Simulation summary

## cubic moly disilicide (Fm-3m)
PET-MAD-S 1.6 (machine-learned potential) results
atomic volume: 16.7 A^3/atom
experimental value: MoSi2 (I4/mmm): volume 13.42 Å³/atom (diffraction)

## calcite-type gallium orthoborate
PET-OMat-S (machine-learned potential) results
atomic volume: 8.9 A^3/atom
experimental value: volume 8.53 Å³/atom (100 K, diffraction)

## cubic AgCuNiIn (F-43m)
GGA-PBEsol results
atomic volume: 14.8 A^3/atom

## rhombohedral Zn7S4Se3 (R3m), R3m order with 43% unlike pairs
Stillinger-Weber (force field) results
atomic volume: 21.2 A^3/atom

## monoclinic Bi4PO4Br (C2/m)
GGA-PBEsol results
atomic volume: 18.6 A^3/atom

## H2CdO2 (P3m1)
LDA results
atomic volume: 9.7 A^3/atom
experimental value: H2CdO2 (Cm): volume 9.85 Å³/atom (diffraction)

## trigonal Na2CuCl3 (P-3m1)
WC results
atomic volume: 19.8 A^3/atom

## rock-salt YN (Fm-3m)
GGA-PBE results
atomic volume: 14.8 A^3/atom
experimental value: volume 14.65 Å³/atom (diffraction)

## tetragonal ordered InCaAs0.5Sb0.5 (P4mm)
rVV10 results
atomic volume: 30.3 A^3/atom

## monoclinic ordered InBr0.5I0.5 (Cm), +2% biaxial strain in the (001) plane
PET-OMAD-S (machine-learned potential) results
atomic volume: 33.2 A^3/atom

## Al2GaP2As (P3m1), +1% uniaxial strain along [11-20]
MACE-MPA-0+D3(BJ) (machine-learned potential) results
atomic volume: 21.1 A^3/atom

## monoclinic manganese dibromide (C2/m), at 4.5 GPa
LDA results
atomic volume: 21.8 A^3/atom

## rhombohedral GeAs2S2Te2 (R3m)
rev-vdW-DF2 results
atomic volume: 23.8 A^3/atom

## trigonal Al3NPSb (P3m1), -1.5% uniaxial strain along [11-20]
GGA-PBEsol results
atomic volume: 18.8 A^3/atom

## SiGe (Pmma), +1.2% biaxial strain in the (100) plane
GFN1-xTB (tight binding) results
atomic volume: 23.5 A^3/atom

## trigonal ordered MoSe1.5Te0.5 (P3m1), -0.5% biaxial strain in the (0001) plane
PBE+D3(BJ) results
atomic volume: 20.6 A^3/atom

## trigonal Ga3P2As (P3m1)
rSCAN results
atomic volume: 21.3 A^3/atom

## AlPS4 (P-42c), +3% biaxial strain in the (001) plane
PET-MAD-S 1.6+D3(BJ) (machine-learned potential) results
atomic volume: 24.6 A^3/atom
experimental value: unstrained AlPS4 (P222): volume 23.99 Å³/atom (diffraction)

## monoclinic Ti4NiCu3Al4 (Pm)
PET-OMat-S (machine-learned potential) results
atomic volume: 14.5 A^3/atom

## cubic KAg3Li4S4 (P-43m)
GGA-PBEsol results
atomic volume: 18.9 A^3/atom

## trigonal ZrGeTi2O8 (P3), at 8 GPa
MACE-MPA-0 (machine-learned potential) results
atomic volume: 18.0 A^3/atom

## trigonal ordered MoS0.5Se1.5 (P3m1)
GFN1-xTB (tight binding) results
remark: doubtful: it relaxed to a cell whose proportions differ from the given one's by over 8%
atomic volume: 19.6 A^3/atom

## hexagonal AgAl (P-6m2)
GGA-PBEsol results
atomic volume: 16.2 A^3/atom
experimental value: AgAl (R-3m): volume 17.18 Å³/atom (diffraction)

## trigonal ZrMoCN (P3m1)
PET-MAD-S 1.6 (machine-learned potential) results
atomic volume: 11.1 A^3/atom

## B3AlP3As (P3m1)
GFN1-xTB (tight binding) results
atomic volume: 14.5 A^3/atom

## hP12-WB2 (P63/mmc), at 8 GPa
PET-OMat-S (machine-learned potential) results
atomic volume: 9.0 A^3/atom
experimental value: WB2 (P63/mmc) at ambient pressure: volume 8.91 Å³/atom (diffraction)

## hexagonal LaGa2 (P6/mmm)
r²SCAN results
atomic volume: 23.9 A^3/atom
experimental value: volume 23.79 Å³/atom (diffraction)

## monoclinic Sn2HfRuO6 (C2/m)
SevenNet-l3i5 (machine-learned potential) results
atomic volume: 13.1 A^3/atom

## Ta3Nb4N7 (C2/m), at 6 GPa
PET-OMAD-S (machine-learned potential) results
atomic volume: 10.3 A^3/atom

## hexagonal TaTiN2 (P-6)
rev-vdW-DF2 results
atomic volume: 10.9 A^3/atom

## rhombohedral zinc silicon nitride (R3m), at 5 GPa
LDA results
atomic volume: 10.0 A^3/atom

## rutile manganous fluoride
GGA-PBEsol results
atomic volume: 12.9 A^3/atom
experimental value: volume 13.11 Å³/atom (diffraction)